Formula & Symmetry & System & Theory & Remark & Result & experiment \\
\hline
FeSe (iron selenide) & Cmme & - & r2SCAN & - & magnetic moment 0.0 μB/atom & - \\
Mg₂SiO₄ (magnesium orthosilicate) & Pbam & - & r2SCAN & - & computed band gap Eg 5.5 eV & Mg2SiO4 (forsterite, Pnma): band gap 8.8 eV \\
TaVCSi & R3m & at 15 GPa & PBEsol & - & mean density of states in a window of roughly ±0.2 eV centred on EF 0.881 states/eV per atom; ⟨vF⟩ 3.487 10⁵ m/s & - \\
magnesium lead platinum oxide (MgPbPt₆O₈) & Pm3̄ & - & PBE & - & computed band gap Eg 0.0 eV & - \\
chalcopyrite copper indium diselenide & - & (001) in-plane biaxial strain of -0.75% & PBEsol & - & cell volume per atom 24 A^3/atom & unstrained CuInSe2 (I-42d): volume 24.30 Å³/atom (293 K, diffraction) \\
cubic potassium tantalate & - & ε_biax = +2% in the (001) plane, all other strains zero & SevenNet-l3i5 (machine-learned potential) & - & lowest optical phonon frequency at Γ (imaginary shown as negative) -209.6 cm⁻¹ & - \\
intermetallic Lu₃MnFe₂Sn₆ & Cmmm & - & PBE & - & magnetic moment 0.5 μB/atom & - \\
rock-salt CrN & Fm-3m & - & PW91 & not the ground state & mean density of states in a window of roughly ±0.2 eV centred on EF 1.219 states/eV per atom; ⟨vF⟩ 2.316 10⁵ m/s; spin polarization near the Fermi level 63.36 %; highest spin moment of any atom 1.974 Bohr magnetons & ordered moment 2.4 μB (for Cr, in the orthorhombic phase below the Néel point, by neutron diffraction) \\
MnCoTe2 & Pmma & -3% biaxial strain in the (001) plane, other dimensions held & PBEsol & - & mean density of states in a window of roughly ±0.2 eV centred on EF 0.801 states/eV per atom; spin polarization near the Fermi level -8.81 %; highest spin moment of any atom 2.068 Bohr magnetons; direction-averaged in-plane stress σip (positive for tension) -6.452 GPa & - \\
CuAgBr2 & R3m & - & SevenNet-l3i5 (machine-learned potential) & - & cell volume per atom 27 A^3/atom & - \\
titanium vanadium oxide (TiVO₄) & P4̄2₁m & +3% strain applied along the [110] axis & SevenNet-l3i5 (machine-learned potential) & - & strain-induced change in total energy 7.806 meV per atom; uniaxial stress σ (positive in tension) 7.635 GPa & - \\
cubic strontium fluoride & Fm3̄m & - & PBEsol & - & cell volume per atom 16 A^3/atom & volume 16.26 Å³/atom (diffraction) \\
Sr3ZrHf2O9 & P4/mmm & +3% biaxial strain in the (001) plane, other dimensions held & PBEsol & - & nearest-neighbor distance averaged over all atoms 2.259 Å; distance from oxygen to the closest atom in its first coordination shell 2.052 Å; distance from O to its farthest first-shell neighbor 2.119 Å & - \\
In₂Ga₂As₃Sb & Pm & (001) in-plane biaxial strain of +3% & PET-MAD-S 1.6 (machine-learned potential) & - & cell volume per atom 28 A^3/atom & - \\
LiZnN & F-43m & - & MACE-MPA-0 (machine-learned potential) & - & lowest optical phonon frequency at Γ (imaginary shown as negative) 329.1 cm⁻¹ & - \\
ordered Mg₀.₅Zn₀.₅O & P3m1 & - & r2SCAN & - & formation enthalpy -2.3 eV atom⁻¹ & - \\